DFT results

According to LDA, rhombohedral ordered In₀.₅Ga₀.₅AlO₃ (#146) (+2% biaxial strain in the (0001) plane) has a calculated band gap of 2.43 eV.

According to PBEsol, Sn3SSe2 (I4/mmm) (on the lattice of Pb3SSe2) has a calculated band gap of 0.00 eV.

At the HSE06@PBE level, Ge3Si3N8 (Cc) (+3% biaxial strain in the (001) plane) shows a calculated band gap of 3.95 eV.

At the PBE+D4 level, KAlSTe (Pmm2) shows a calculated band gap of 0.00 eV.

According to r²SCAN, tetragonal ordered PtGe₀.₅Si₀.₅ (#123) (at 2 GPa) has a calculated band gap of 0.00 eV.

At the LDA level, rhombohedral ordered Si₀.₅Ge₀.₅ (#166) shows a calculated band gap of 0.33 eV. When Si0.5Ge0.5 (alloy, amorphous) is measured, the optical gap is 1.45 eV (film, hydrogenated a-Si,Ge:H, about 50 at.% Ge, glow discharge, Tauc plot).

According to LDA, monoclinic Zr₃Hf₃SiC₂N₃ (#8) has a calculated band gap of 0.00 eV.

At the PBEsol level, tetragonal CuSbBiS (#129) (at 3 GPa) shows a calculated band gap of 0.00 eV.

According to PBEsol, trigonal LaYO₃ (lanthanum yttrium oxide) (#156) has a calculated band gap of 3.96 eV.

At the HSE06@PBE level, Zn2Te3O8 (C2/c) shows a calculated band gap of 4.83 eV. In experiments on Zn2Te3O8 (C2/c), the band gap is 3.75 eV (single crystal, optical absorption).

At the PBE+D3(BJ) level, SnSSe (P2/m) shows a calculated band gap of 0.71 eV. In the lab, SnSSe (alloy, P-3m1) shows a band gap of 1.59 eV (nanostructure, diffuse reflectance).

At the PBEsol level, a sheet of TiSnF8 (-2% biaxial strain in its plane) shows a calculated band gap of 3.83 eV.

At the LDA level, orthorhombic GaB₂As₂P (#38) shows a calculated band gap of 0.20 eV.

At the r²SCAN level, rhombohedral Mg₃Al₂O₆ (magnesium aluminum oxide) (#160) (at 8 GPa) shows a calculated band gap of 4.72 eV.

At the HSE06@PBE level, orthorhombic HfF₂I₂ (#65) (-0.8% uniaxial strain along [100]) shows a calculated band gap of 2.69 eV.

At the PBE0 level, SnSiGe2 (P-4m2) (+2% biaxial strain in the (001) plane, other dimensions held) (remark: doubtful: the run may have ended in a false, metastable or unconverged electronic or spin state) shows a calculated band gap of 0.38 eV.

According to r²SCAN, L10 titanium aluminide (+2.4% biaxial strain in the (100) plane) has a calculated band gap of 0.00 eV. In experiments on unstrained TiAl (phase not stated), the band gap is 0 eV (metallic, no gap).

According to rVV10, trigonal Pb₃Si (lead silicide) (#156) has a calculated band gap of 0.00 eV.

According to HSE06, orthorhombic ordered Sc₀.₇₅Al₀.₂₅N (#65) (+2% uniaxial strain along [001]) has a calculated band gap of 1.20 eV.

According to r2SCAN+D3(BJ), rutile germanium dioxide (-1% biaxial strain in the (100) plane) has a calculated band gap of 2.52 eV. When unstrained GeO2 (rutile, P42/mnm) is measured, the band gap is 4.68 eV.

According to r²SCAN, rhombohedral ordered Ge₀.₆Si₀.₄ (#166) (+2.4% biaxial strain in the (0001) plane, other dimensions held) has a calculated band gap of 0.51 eV. In experiments on Ge0.6Si0.4 (alloy, amorphous), the optical gap is 1.53 eV (film, hydrogenated (about 10 at.% H), E04 gap (absorption 10^4 cm-1), photothermal deflection spectroscopy).

According to r²SCAN, rhombohedral ZnCoOTe (#160) has a calculated band gap of 0.00 eV.

According to revPBE+D3(BJ), monoclinic Ge₂Si₅C₅ (#8) (at 4 GPa) has a calculated band gap of 0.00 eV.

At the PBE+D3(BJ) level, Sb2Se3 (Pnma) (+2.25% biaxial strain in the (100) plane) shows a calculated band gap of 0.82 eV. Measurements on unstrained Sb2Se3 (orthorhombic, Pnma) find a band gap of 1.2 eV.